Computed values

TlZnPdF6 (Imma) / HSE06 / magnitude of the largest Pd magnetic moment within atomic spheres 0.60 Bohr magnetons
Sr₂RuTaO₆ (C2/m) / HSE06 / magnitude of the largest Ru magnetic moment within atomic spheres 0.63 Bohr magnetons
NaCoCl₄ (P1̄) / HSE06 / magnitude of the largest Co magnetic moment within atomic spheres 3.03 Bohr magnetons / magnitude of the largest Cl magnetic moment within atomic spheres 0.20 Bohr magnetons
CuMg₂O₃ (C2/m) / HSE06 / magnitude of the largest Cu magnetic moment within atomic spheres 0.72 Bohr magnetons
Co2HAsO6 (P1) / HSE06 / magnitude of the largest Co magnetic moment within atomic spheres 3.05 Bohr magnetons / magnitude of the largest O magnetic moment within atomic spheres 0.16 Bohr magnetons
Mo4O11 (P1) / HSE06 / magnitude of the largest Mo magnetic moment within atomic spheres 1.02 Bohr magnetons / magnitude of the largest O magnetic moment within atomic spheres 0.11 Bohr magnetons
CdFe₂I₈ (C2/m) / HSE06 / magnitude of the largest Fe magnetic moment within atomic spheres 3.86 Bohr magnetons / magnitude of the largest I magnetic moment within atomic spheres 0.15 Bohr magnetons
Cs₂Cu₃SnF₁₂ (R3̄m) / HSE06 / magnitude of the largest Cu magnetic moment within atomic spheres 0.82 Bohr magnetons; vs experiment: Cs2Cu3SnF12 (monoclinic low-temperature phase, P21/c): ordered moment 0.52 μB (for Cu, 10 K, neutron powder diffraction)
BaSr2IrO5 (Immm) / HSE06 / magnitude of the largest Ir magnetic moment within atomic spheres 0.41 Bohr magnetons / magnitude of the largest O magnetic moment within atomic spheres 0.26 Bohr magnetons
Na2UV2O6 (C2/m) / HSE06 / magnitude of the largest V magnetic moment within atomic spheres 1.84 Bohr magnetons / magnitude of the largest U magnetic moment within atomic spheres 1.02 Bohr magnetons
RbKNbBr₆ (P3̄1c) / HSE06 / magnitude of the largest Nb magnetic moment within atomic spheres 0.70 Bohr magnetons
silver(II) fluorosulfate (P2₁/c) / HSE06 / magnitude of the largest Ag magnetic moment within atomic spheres 0.58 Bohr magnetons
AgSeO₄ (Pnma) / HSE06 / magnitude of the largest Ag magnetic moment within atomic spheres 0.55 Bohr magnetons
CsK2MnBr5 (I4/mcm) / HSE06 / magnitude of the largest Mn magnetic moment within atomic spheres 4.40 Bohr magnetons
SrAu(SeO₃)₂ (C2/c) / HSE06 / magnitude of the largest Au magnetic moment within atomic spheres 0.51 Bohr magnetons / magnitude of the largest O magnetic moment within atomic spheres 0.11 Bohr magnetons
LuFeTeO6 (P-31c) / HSE06 / magnitude of the largest Fe magnetic moment within atomic spheres 4.06 Bohr magnetons